DFT results

DFT-LDA predicts that Pt (platinum) [Cmcm, orthorhombic] has a mean atomic volume of 14.8 Å^3/atom. Measurements on Pt (Fm-3m) find a volume of 15.09 Å³/atom (diffraction).
LAK predicts that cubic titanium trialuminide ((001) in-plane biaxial strain of -0.5%) has a mean atomic volume of 15.5 Å^3/atom.
GGA-PBEsol gives NbO8VY2 [I-4, tetragonal] a mean atomic volume of 11.9 Å^3/atom.
optB88-vdW predicts that HfNbZn6 [P4/mmm, tetragonal] has a mean atomic volume of 15.4 Å^3/atom.
r2SCAN+D3(BJ) gives FeSe2TaTe [Pm, monoclinic] (remark: not the ground state) a mean atomic volume of 23.7 Å^3/atom.
PET-MAD-S 1.6 (machine-learned potential) predicts that Cs5F2H3 [C2/m, monoclinic] ((001) in-plane biaxial strain of -2.4%) has a mean atomic volume of 28.8 Å^3/atom.
GGA-PBEsol gives AgF (silver(I) fluoride) [P63/mmc, hexagonal] ((0001) in-plane biaxial strain of -2.4%) a mean atomic volume of 13.3 Å^3/atom. In the lab, unstrained AgF (Fm-3m) shows a volume of 14.89 Å³/atom (diffraction).
GFN1-xTB (tight binding) gives NiAs-type beryllium telluride a mean atomic volume of 17.8 Å^3/atom.